Computed values

Cs2NiO2 (#139) by r2SCAN+U → atomic volume 26 Å³/atom
PbPtSe (#198) by DFT (r2SCAN) → atomic volume 22 Å³/atom
monoclinic Cu2GeS3 (#9) by hybrid DFT (HSE06) → atomic volume 19 Å³/atom
Sc2In4O9 (P-3c1) by DFT-PBEsol → atomic volume 12 Å³/atom
Cu8Ga7SbO16 (#1) by DFT (r2SCAN) → atomic volume 12 Å³/atom
Ta3Rh (#223) by DFT (r2SCAN) → atomic volume 17 Å³/atom
NpRhGa5 (#123) by r2SCAN+rVV10 → atomic volume 18 Å³/atom
TaNb3Se2 (#99) by DFT (r2SCAN) → atomic volume 20 Å³/atom
Th2RuAl3 (P63/mmc) by DFT (r2SCAN) → atomic volume 20 Å³/atom
Cd(C6H4N5)2·2H2O (#14) by r2SCAN+rVV10 → atomic volume 10 Å³/atom; vs measured: volume 9.88 Å³/atom (296 K, diffraction)
Sn2Te3 (#166) by DFT (r2SCAN) → atomic volume 33 Å³/atom
Sr16Al24O48Se3I (#216) by DFT (r2SCAN) → atomic volume 18 Å³/atom